Within DFT (r2SCAN), Na3PdH5 (P4/mbm) is found to have a formation energy per atom of -0.29 eV per atom.

NbTlCs2Se4 (I-42m, tetragonal) was studied in hybrid DFT (HSE06), where its theoretical direct band gap equals 2.88 eV and its theoretical electronic band gap Eg with SOC included equals 2.60 eV.

Within DFT (r2SCAN), Fe4O5 (Cmcm, orthorhombic) is found to have a density of 5.75 g/cm3, a signed distance to the hull of all other phases (positive above) of 96 meV/atom, a cohesive energy Ec of 5.15 eV per atom and a N(EF) of 0.23 per eV per atom.

Within DFT (r2SCAN), Lu2Rh15In2 (R-3m) is found to have a cell volume per atom of 16.0 A^3/atom.

Within DFT (PBE), Cr5Li3Te8 (R-3m, rhombohedral) is found to have a total magnetic moment per atom of 1.06 μB/atom.

CrTiH4 (I41/amd, tetragonal) was studied in DFT (r2SCAN), where its highest magnetic moment on any atom equals 2.35 μ_B, its saturation magnetization equals 0.00 T, its magnitude of the spin polarization at the Fermi level equals 0.0 % and its energy gain of the FM state over the most stable alternative spin configuration equals -37 meV per magnetic atom.

Within DFT (r2SCAN), Mn4KSb3 (P4/mmm, tetragonal) is found to have a density of 4.84 g/cm3, a signed distance to the hull of all other phases (positive above) of -2 meV/atom and a cohesive energy Ec of 3.01 eV per atom.

CBBF (R32, rhombohedral) was studied in hybrid DFT (HSE06), where its theoretical direct band gap equals 7.69 eV, its density equals 3.31 g/cm3 and its signed distance to the hull of all other phases (positive above) equals -34 meV/atom. Experiment gives CsBe2(BO3)F2 (R32) an optical gap of 8.23 eV (UV absorption edge).

Within DFT (r2SCAN), MnNi3Ag4O8 (R-3m, rhombohedral) is found to have a total magnetic moment per atom of 0.44 μB/atom.

Within DFT (r2SCAN), AuGdGe (P63mc, hexagonal) is found to have a negative of the reaction energy for O2 uptake of 9.01 eV per molecule and an O2 mass uptake (step 1) of 3.7 %.

MnCa4O5 (P21/m, monoclinic) was studied in r2SCAN+U, where its density equals 3.72 g/cm3 and its signed distance to the hull of all other phases (positive above) equals 16 meV/atom.

Within the free ion's multiplets, Eu2BrClF2 (P4mm, tetragonal) is found to have a 300 K effective moment of the f-block ion in the free-ion limit of 7.9 μ_B.

Within DFT (r2SCAN), Ir3Ru4B3 (P63mc, hexagonal) is found to have a formation energy per atom of -0.09 eV per atom.

Within DFT (PBE), Be4O(SO4)3 (P-43m) is found to have a total magnetic moment per atom of 0.00 μB/atom.

Within DFT (r2SCAN), InZrGeTe (P4/nmm, tetragonal) is found to have a density of 7.16 g/cm3, a cohesive energy Ec of 4.20 eV per atom and a N(EF) of 0.29 per eV per atom.

Within DFT (r2SCAN), Mn4FeAl8 (Immm) is found to have a highest magnetic moment on any atom of 2.93 μ_B, a saturation magnetization of 0.00 T, a magnitude of the spin polarization at the Fermi level of 0.0 % and an energy gain of the FM state over the most stable alternative spin configuration of -72 meV per magnetic atom.

Within an optimally tuned hybrid (PBE-based), avogadrite (KBF4) (Pnma) is found to have a theoretical Eg,dir − Eg,fund (OT hybrid functional) of 0.04 eV, a tuned short-range Fock exchange fraction α of 49.3 % and a spread of the WF selected for tuning of 1.20 Å².

Within DFT (r2SCAN), BeCu4Sc (P63mc, hexagonal) is found to have a cell volume per atom of 12.5 A^3/atom.

Cs2NiPO5H (P21, monoclinic) was studied in DFT (r2SCAN), where its theoretical band gap equals 2.55 eV.

Within DFT (r2SCAN), GaInAu2 (P63/mmc, hexagonal) is found to have a cell volume per atom of 20.7 A^3/atom.

La2BaO4 (P21/m, monoclinic) was studied in DFT (r2SCAN), where its formation energy per atom equals -3.33 eV per atom.

AlCrO7As (P-1, triclinic) (no spin) was studied in DFT (r2SCAN), where its theoretical direct band gap equals 2.75 eV.

Within DFT (r2SCAN), AlNi6Si (P4/mmm, tetragonal) is found to have a cell volume per atom of 10.7 A^3/atom.

Within DFT (r2SCAN), CrMn3LiO8 (R3m, rhombohedral) is found to have a total magnetic moment per atom of 0.00 μB/atom.